Calculated properties

compound & space group & case & method & remark & mean atomic volume [Å3/atom] & observed \\
\hline
B1 Ni1 Rh2 Y1 & P4/mmm, no. 123 & - & r2SCAN+rVV10 & - & 13.8 & - \\
Al2 B2 La1 & P-3m1, no. 164 & - & DFT-PBEsol & - & 16.1 & - \\
K1 Li1 Se1 & P4/nmm, no. 129 & - & SCAN & - & 24.2 & volume 24.62 Å³/atom (diffraction) \\
AuGa & I41/amd & - & DFT-r2SCAN & - & 17.2 & AuGa (Pnma): volume 17.14 Å³/atom (diffraction) \\
As1 Ge1 La2 Pd2 & P-6m2, no. 187 & under 2 GPa pressure & DFT-PBEsol & - & 21.5 & - \\
P1 Ta1 Te1 & C2/m, no. 12 & - & DFT-PBEsol & doubtful: it relaxed to a cell whose proportions differ from the given one's by over 8% & 19.1 & - \\
rhombohedral molybdenum(IV) sulfide & - & under uniaxial strain of +2% in the [0001] direction & rev-vdW-DF2 & - & 18.1 & unstrained MoS2 (R3m): volume 17.68 Å³/atom (diffraction) \\
Al2 Ga4 N4 P1 Sb1 & Cm, no. 8 & biaxial ε_∥ = +1.5%, (100) plane & DFT-HSE06 & - & 14.9 & - \\
LiAlTe2 & I-42d & - & SCAN & - & 30.0 & - \\
Au2 Ge1 S2 Se2 Sr1 & C2, no. 5 & - & DFT-PBEsol & - & 24.9 & - \\
Au1 Cl6 Zr1 & P-1, no. 2 & - & r2SCAN+D3(BJ) & - & 25.1 & - \\
Ta4 V1 W1 & P4/mmm, no. 123 & - & DFT-r2SCAN & - & 16.9 & - \\
ordered Hg0.75Zn0.25Se & R3m, no. 160 & biaxial ε_∥ = -1%, (11-20) plane & r2SCAN+D4 & - & 27.2 & - \\
In1 Ir1 Mg1 Zr1 & F-43m, no. 216 & under uniaxial strain of +3% in the [110] direction & DFT (LDA) & - & 17.4 & - \\
Ga2AlB2N5 & Imm2 & at 6 GPa & optB88-vdW & - & 8.8 & - \\
Bi2 Sc1 Ti2 Zr1 & I4mm, no. 107 & - & DFT-HSE06 & - & 21.6 & - \\
Ba2 Ga1 Mg3 & R-3m, no. 166 & - & DFT-r2SCAN & - & 31.0 & - \\
Ga1 In5 S3 Se3 & P3m1, no. 156 & biaxial ε_∥ = +1.5%, (0001) plane & DFT (LDA) & - & 26.2 & - \\
Al1 Mo5 & Cmmm, no. 65 & - & PET-OMat-S (machine-learned potential) & - & 15.6 & - \\
Br1 La1 O4 Sb2 & P4/mmm, no. 123 & - & DFT-r2SCAN & - & 17.4 & - \\
Mn6N & P-31m & +1.6% biaxial strain in the (0001) plane & r2SCAN+rVV10 & - & 9.9 & - \\
Ca1 O6 Pt1 W1 & P312, no. 149 & - & DFT-PBEsol & - & 12.9 & - \\
Nb5 W1 & C2/m, no. 12 & - & SG4 & - & 17.1 & - \\
B2 TiCo & - & - & r2SCAN+rVV10 & - & 13.2 & - \\